DFT results

According to HSE12s, ErPd2Si2 in I4/mmm, No. 139 has a total magnetic moment per atom of 0.6 μ_B/atom. In experiments on ErPd2Si2 (I4/mmm), the saturation moment per atom is 1.52 μB (single crystal, in a saturating field, along c, 1.8 K, vibrating-sample magnetometry at 120 kOe along the easy c axis).
According to rev-vdW-DF2, Ti5NbNi6Ag3 in Cmmm (middle pair) has an electronic density of states near the Fermi level (within about 0.4 eV) of 0.856 states/eV per atom.
According to HSEsol, a neutral In vacancy in ordered Sc0.25In0.25Al0.5N in P3m1, No. 156 (simulation box of 32 atoms) (remark: doubtful) has a theoretical widest gap in the density of states around E_F of 0.724 eV.
At the HSE level, a neutral Pb-on-Bi antisite in PbBi2S4 in R-3m (28-atom cell) shows a theoretical widest gap in the density of states around E_F of 1.202 eV.
According to r²SCAN, the (100) surface plane of Ta4Rh5 in I4/mmm, No. 139 (film 16.8 angstroms in thickness) has a work function Φ of 4.3 eV.
At the HSE level, Zn6SnO8 in Fm-3m, No. 225 shows a cell volume per atom of 11 Å³/atom.
According to r²SCAN, Ge11C in C2, No. 5 has a lattice constant a of 8.161 Å, a cell length b of 8.083 Å and a unit-cell edge length c of 7.001 Å.
According to r²SCAN, Ga4N3As in Cm, No. 8 has a cell volume per atom of 14 Å³/atom.